Simulation summary

CdHgZn2Se4 (Cm), +2% uniaxial strain along [100], other dimensions held by HSE06 => calculated band gap 1.20 eV
LaRuGeN (#129) by PBEsol => calculated band gap 0.00 eV
NbIn2 (P4/mmm) by LDA (VWN) => calculated band gap 0.00 eV
FeNi4 (I4/m) by HSE06 => calculated band gap 0.00 eV
cubic indium(III) nitride, (001) in-plane biaxial strain of +1.6% by LDA => calculated band gap 0.00 eV; vs experiment: unstrained InN (zincblende, F-43m): band gap = 0.61 eV (direct)
VPd₂Zn (#123) by LDA => calculated band gap 0.00 eV
SnZnS₂ (#160), (0001) in-plane biaxial strain of +1.5% by HSE06 => calculated band gap 1.60 eV
Ca4Mg2Sb3As (Cm) by r2SCAN => calculated band gap 1.26 eV
MgTlAsCl6 (P312), on the lattice of MgTlSbCl6 by r2SCAN => calculated band gap 3.48 eV
BaZrN₂ (#129) by HSE06 => calculated band gap 2.04 eV; vs experiment: band gap = 1.97 eV (polycrystal, optical absorption edge)
ilmenite-type calcium tin oxide by DD-RSH-CAM => calculated band gap 6.17 eV; vs experiment: band gap = 4.4 eV (powder, optical absorption)
Pd₄AuGaP (#123) by PBEsol+SOC => calculated band gap 0.00 eV
PbGe₂STe₂ (#8) by sX-LDA => calculated band gap 0.68 eV
TiCdGa₂ (#123) by MS2 => calculated band gap 0.00 eV
CaYAuTe₃ (#63) by LDA => calculated band gap 0.51 eV
InB2AlP4 (Pm) by HSE06 => calculated band gap 0.74 eV
L10 VIr (P4/mmm), +1% biaxial strain in the (100) plane, other dimensions held by OFR2 => calculated band gap 0.00 eV
Ba2H3Br (P-3m1) by HSE06 => calculated band gap 3.11 eV
Ta₂Nb₃HfC₆ (#156), cell parameters taken from Ta₂Nb₃VC₆ by HSEsol => calculated band gap 0.00 eV
AgAlS₂ (silver aluminum disulfide) (#115) by r²SCANh => calculated band gap 2.75 eV; vs experiment: AgAlS2 (chalcopyrite, I-42d): band gap = 3.13 eV
CdGeTeO₆ (#149) by HSE06 => calculated band gap 3.87 eV
LaAgZnAl₂ (#44) by HSE06 => calculated band gap 0.00 eV
ZrSn2C3 (Imm2) by B3LYP => calculated band gap 2.40 eV
Ba2HfO4 (I4/mmm) by GW (G₀W₀@PBEsol) => calculated band gap 4.68 eV
P₂Se₃ (diphosphorus triselenide) (#164), cell parameters taken from As₂Se₃ by LDA => calculated band gap 0.00 eV
cubic BaZrO3 (Pm-3m), +3% shear strain between [110] and [001] by PBEsol => calculated band gap 3.03 eV; vs experiment: unstrained BaZrO3 (cubic perovskite, Pm-3m): band gap = 5.3 eV
Ba₂RuZnO₆ (#225) by PBEsol+DMFT (remark: not the ground state) => calculated band gap 0.00 eV
Co2RhAl3 (Cmmm), on the lattice of Ru2RhAl3 by LDA => calculated band gap 0.00 eV
RbLiSnCl₆ (#149), (0001) in-plane biaxial strain of -0.8% by DD-r²SCANH => calculated band gap 6.71 eV
MgGeN2 (R-3m), -3% biaxial strain in the (10-10) plane by r²SCANh => calculated band gap 3.84 eV; vs experiment: MgGeN2 (Pna21): band gap = 4.28 eV (film, optical transmittance)
Li₄CuNCl₂ (#71) by HSE12s => calculated band gap 2.73 eV
MgCd₂BeSe₄ (#6), cell parameters taken from MgCd₂BeS₄ by HSE06 => calculated band gap 2.71 eV